- rhombohedral Na$_2$(BH$_4$)Br (R3m): r2SCAN volume 13 Å3/atom
- MgNi2O3 (Immm): r2SCAN volume 9 Å3/atom
- tetragonal Mn$_3$FeCo$_4$ (P4/mmm): r2SCAN volume 11 Å3/atom
- Zn4BeS5 (I-4): r2SCAN+rVV10 volume 18 Å3/atom
- Cu2InAlSeS3 (P1): r2SCAN volume 21 Å3/atom
- tetragonal Al$_2$SiS (I$\bar{4}$2d): r2SCAN volume 22 Å3/atom
- rhombohedral Ba$_2$CaB$_6$O$_{12}$ (R$\bar{3}$): r2SCAN volume 12 Å3/atom; vs measured: volume 12.48 Å³/atom (diffraction)
- cubic PdIn$_2$ (Fm$\bar{3}$m): r2SCAN volume 22 Å3/atom
- tetragonal KGaTe$_2$ (I$\bar{4}$2d): r2SCAN+rVV10 volume 35 Å3/atom
- monoclinic CaGe$_4$O$_9$ (C2): r2SCAN volume 14 Å3/atom
- tetragonal Gd$_4$SnSe$_3$ (I4/mmm): HSE06 volume 26 Å3/atom
- orthorhombic MgAl$_2$SiN$_4$ (Pmn2$_1$): r2SCAN volume 10 Å3/atom